DFT results

Calculations on ordered Sr₀.₅Ca₀.₅RuO₃ (space group Amm2) (+1.6% uniaxial strain parallel to [001]) with DFT-PBEsol (remark: doubtful: the k-mesh, or the interpolation on it, may be too coarse) yield a DOS near E_F (about ±0.2 eV) of 0.696 states/eV per atom, a spin polarisation near the Fermi level of 0.90 % and a largest local magnetic moment (spin contribution) of 0.130 μB.
With AM05, we obtain for MoB₂ (space group P6₃/mmc) (biaxial ε_∥ = +1.5%, (112̄0) plane) a DOS near E_F (about ±0.2 eV) of 0.205 states/eV per atom.
With DFT-PBEsol, we obtain for MoNiCuAl (space group Pmmm) (+1% biaxial strain in the (001) plane) a DOS near E_F (about ±0.2 eV) of 1.056 states/eV per atom, an avg. Fermi velocity v_F of 2.495 10⁵ m/s, a strain energy per atom of 1.827 meV per atom and an average in-plane normal stress (+ tensile, − compressive) of 2.123 GPa.
With DFT-PBE, we obtain for B1 ZrN a DOS near E_F (about ±0.2 eV) of 0.339 states/eV per atom, an avg. Fermi velocity v_F of 10.06 10⁵ m/s, a Voigt–Reuss–Hill shear modulus of 151.4 GPa, a Hill-averaged Young's modulus of 377.9 GPa, an elastic constant C11 of 535.0 GPa and an elastic constant C12 of 107.9 GPa. In the lab, ZrN (Fm-3m) shows a shear modulus of 159 GPa (NaCl type), a Young's modulus of 510 GPa (fcc), a C11 of 471 GPa (rock salt) and a C12 of 88 GPa (295 K, neutron scattering).
With DFT-PBE, we obtain for a 2D slab of ScVTe₁₀ an a-axis lattice constant of 3.936 Å, a cell length b of 13.67 Å, an average nearest-neighbor distance ⟨d_NN⟩ of 2.852 Å, a geometric thickness (center to center of the outermost atoms) of 5.368 Å, a smallest first-neighbour distance of vanadium of 2.833 Å and a maximum first-shell bond length around vanadium of 2.853 Å.
Calculations on LiAuCuGa (space group F-43m) with PET-OMat-S (machine-learned potential) yield a volume per atom of 14.5 Å3/atom.
With optB88-vdW, we obtain for Hf2NbN3 (space group P-3m1) a DOS near E_F (about ±0.2 eV) of 0.320 states/eV per atom.
With DFT-PBE, we obtain for thortveitite-type Mn2P2O7 (space group C2/m) (at 3 GPa) a direction-averaged hole mass m_h (harmonic mean) of 1.535 m_e and a largest local magnetic moment (spin contribution) of 4.526 μB.